Crystal  Symmetry  Case  Method  Remark  WF [eV]  experiment
AuCu3-type Sn₃Y  -  (111) slab, 13.4 Å film  DFT-PBEsol  -  3.96  -
monoclinic cobalt monogermanide  -  (100) slab, 11.4 Å film  DFT (LDA)  -  4.47  -
alpha-BiLi  -  (110) slab, 14.1 Å film  DFT-PBEsol  -  3.90  -
GePt₂Si  Pmn2₁, #31  (100) slab, 5.5 Å film  DFT-PBE  -  4.74  -
L12 MnNi₃  Pm3̄m, #221  (111) slab, 4.1 Å film  DFT-PBE  -  4.72  -
löllingite (iron diarsenide)  -  (010) slab, 17.6 Å film  DFT (LDA)  doubtful  5.22  -
WC-type molybdenum monophosphide  -  (112̄0) slab, 6.5 Å film  DFT-PBE  -  4.57  -
TaNiAl2  I-4m2  (100) surface, 5.7 Å film  PW91  -  4.34  -
Ge₂PbSi  R3m, #160  (112̄0) slab, 6.3 Å film  DFT-PBE  -  4.19  -
AuCuSn₂ intermetallic  -  film with its surfaces parallel to the (101̄0) planes, about 8 Å thick, with Ag for the outermost Sn  PW91  -  4.34  -
WSTe  P63mc  sheet, 5 layers  PBE+D3(BJ)  doubtful  3.14  -
Ge₄SSe₃  -  I_S defect in a sheet, 1 in 4  MS2  -  4.20  -
TaAsBr  R3m  sheet, 1 layer  DFT-PBEsol  doubtful  3.76  -
ZrTiSe2Te2  Pm  sheet, 2 layers  PBE+D3(BJ)  doubtful  5.03  -
carbon (C)  R3̄m, #166  freestanding sheet, 3 layers  rev-vdW-DF2  doubtful  4.44  C (graphene, P63/mmc): work function 4.34 eV (monolayer, film)
WCrSi4  Cmmm  (100) surface, 4.4 Å film  DFT-PBE  doubtful  4.57  -
Cu  Fm-3m  (111) surface, 12.6 Å film  DFT-PBE  -  4.84  work function 4.94 eV (fcc, (111) face, photoemission spectral width with He I)
anti-CdI2-type ditantalum carbide  -  (112̄0) slab, 4.6 Å film  DFT-PBEsol  -  3.71  -
PtCuAl₄ intermetallic  I422, #97  (100) slab, 6.1 Å film  WC  -  4.25  -
1T-platinum(IV) selenide  -  freestanding sheet, 3 layers  DFT-PBE  -  4.65  -
delta-WN  P-6m2  (11-20) surface, 10.0 Å film  DFT (LDA)  -  4.79  WN (phase not stated): work function 5 eV (capacitor top electrode material)
IrCoGeSi  P21  (100) surface, 9.4 Å film  DFT-PBE  -  4.57  -
MnCo2  P-3m1  (0001) surface, 17.8 Å film  DFT-PBEsol  doubtful  5.00  -
CrSi2  I4/mmm  (110) surface, 8.7 Å film  DFT-PBEsol  doubtful  4.35  CrSi2 (P6222): work function 3.78 eV